Calculated properties

[DFT (PBEsol)] CuGeO3 (P21/c, monoclinic): atomic volume = 10 Å^3/atom [experiment: CuGeO3 (Pmma): volume = 11.98 Å³/atom (diffraction)]